Computed values

| Compound | Symmetry | Case | experiment | Method | Remark | Result |
|---|---|---|---|---|---|---|
| C28H30O2S2 | P-1, no. 2 | under an applied pressure of 1 GPa | - | rVV10 | without LO-TO splitting | ω_max(Γ) 3124 1/cm |
| Co2FeGa | P4/mmm, no. 123 | - | Co2FeGa (Fm-3m): formation enthalpy -103.2 kJ/mol (powder, 298 K, high-temperature direct synthesis calorimetry) | GGA-PBEsol | - | heat of formation -0.2 eV per atom |
| AuFPbSe | P4/nmm, no. 129 | at the lattice parameters of AgPbSeF | - | HSE06 hybrid DFT | - | calculated bandgap energy 1.2 eV |
| WPtGe | Pnma | - | - | r2SCAN meta-GGA | doubtful: the cell's symmetry or starting geometry may have kept it from a lower structure | heat of formation 0.1 eV per atom |
| NbSi2TaY2 | P-4m2, no. 115 | - | - | MS1 | - | DOS within ~0.2 eV of E_F 0.991 states/eV per atom |
| Cu6Ni | R-3, no. 148 | - | - | PET-OMat-S (machine-learned potential) | - | elastic stiffness coefficient c44 48.32 GPa; VRH Poisson's ratio 0.337; longitudinal acoustic velocity (polycrystalline average) 5.029 km/s; isotropic aggregate V_S 2.495 km/s; Debye temperature from elastic wave velocities 368.3 K |
| Al5As2NSb2 | Cm, no. 8 | under an applied pressure of 2 GPa | - | MS-B86bl | - | reflectance R at λ = 589 nm 29.45 %; real refractive index (589 nm) 3.348; imaginary part of the refractive index at 589 nm 0.279; real refractive index (193 nm) 1.349; imaginary part of the refractive index at 193 nm 2.509 |
| beta-molybdenum disilicide | - | +1.6% biaxial strain parallel to (10-10), zero out-of-plane strain | - | M06-SX | - | calculated direct band gap 1.352 eV |
| Co2Mn3Ni7 | Pmmm, no. 47 | - | - | r2SCAN meta-GGA | - | DOS within ~0.4 eV of E_F 0.709 states/eV per atom; spin polarization P close to the Fermi level -36.94 %; maximum local spin moment 3.483 Bohr magnetons |
| Bi2S4Sc | R-3m, no. 166 | - | - | BEEF-vdW | - | DOS within ~0.2 eV of E_F 0.424 states/eV per atom |
| AgCd2Y3 | P-3m1, no. 164 | - | - | HSE06 hybrid DFT | - | DOS within ~0.2 eV of E_F 0.615 states/eV per atom |
| MoN2Ti | P4/mmm, no. 123 | - | - | MACE-MPA-0 (machine-learned potential) | - | heat of formation -1.0 eV per atom |
| Br6MnRu | C2/m, no. 12 | at the lattice parameters of CuRuBr6 | - | rev-vdW-DF2 | - | magnetic moment 0.7 μB per atom |
| LiAlSe2 | Aem2 | - | - | TASK | doubtful | hole eff. mass (directional harmonic avg.) 1.216 m0 |
| AlFeSn | I4mm, no. 107 | at the lattice parameters of FeAlGe | - | r2SCAN meta-GGA | - | DOS within ~0.2 eV of E_F 0.148 states/eV per atom; spin polarization P close to the Fermi level 99.78 %; G_VRH 111.0 GPa; E_Hill 292.7 GPa; elastic stiffness coefficient c11 323.2 GPa; elastic stiffness coefficient c12 225.8 GPa |
| K2Li2SeTe | P4mm, no. 99 | - | - | HSE06 hybrid DFT | - | heat of formation -1.3 eV per atom |
| Ba2I6Sr | P-62m, no. 189 | -0.8% uniaxial deformation along [11-20] | - | AK13 | - | calculated bandgap energy 4.7 eV |
| AlPt2 | Pmma, no. 51 | - | - | GGA-PBEsol | - | DOS within ~0.4 eV of E_F 0.245 states/eV per atom |
| Ba2BrLiO6 | Fm-3m, no. 225 | - | - | DFT-LDA | - | VRH Poisson's ratio 0.258; longitudinal acoustic velocity (polycrystalline average) 5.599 km/s; isotropic aggregate V_S 3.199 km/s; Debye temperature from elastic wave velocities 455.9 K |
| O3Sr2Y | P-3m1, no. 164 | 33% unlike-species pairs, P3m1 ordering | - | r2SCAN meta-GGA | - | unit-cell edge length a 3.526 Å; c-axis lattice parameter 8.789 Å; D_calc 5.479 g/cm^3; avg. NN distance r_NN 2.458 Å |
| R-niobium(V) oxide | - | (100) biaxial strain, ε = -0.75% | - | DFT-LDA | - | hole eff. mass (directional harmonic avg.) 1.867 m0 |
| Hg3S6Te2Zn5 | P3m1, no. 156 | - | - | Stillinger-Weber (force field) | without LO-TO splitting | ω_max(Γ) 439 1/cm |
| Cd2Hg2Te5Zn | I-4m2, no. 119 | - | - | AM05 | - | lowest optical phonon frequency at Γ (imaginary shown as negative) 18.77 1/cm |
| CoHf4Ni3Si4 | Pm, no. 6 | - | - | GGA-PBEsol | - | cell volume per atom 14 Å3/atom |
| BaGeIr | P4/nmm, no. 129 | - | - | SCAN | - | DOS within ~0.2 eV of E_F 0.617 states/eV per atom |
| molybdenum(VI) oxide | Cmcm, no. 63 | -1% uniaxial deformation along [010] | - | BEEF-vdW | doubtful: it relaxed to a cell whose proportions differ from the given one's by over 8% | E_strain 0.258 meV atom⁻¹; uniaxial normal stress (compression negative) -0.230 GPa |
| Cl4LiLu | I4_1/a, no. 88 | - | - | PET-MAD-S 1.6 (machine-learned potential) | - | heat of formation -2.4 eV per atom |
| Ag3AsO3 | R3c, no. 161 | - | - | r2SCAN meta-GGA | - | calculated bandgap energy 2.1 eV |
| AlLiMg2Se4 | I-42m, no. 121 | - | - | HSE06 hybrid DFT | - | cell volume per atom 25 Å3/atom |
| Ca3O6Sc2 | I4/mmm, no. 139 | - | - | HSE06 hybrid DFT | - | calculated bandgap energy 4.4 eV |
| In2Al2P3Sb | R3m | - | - | MACE-MPA-0 (machine-learned potential) | - | K_0 70 GPa |
| NiO4Rb4 | C2/m, no. 12 | - | - | SCAN+rVV10 | doubtful: it includes the strain energy of another functional's geometry | heat of formation -1.3 eV per atom |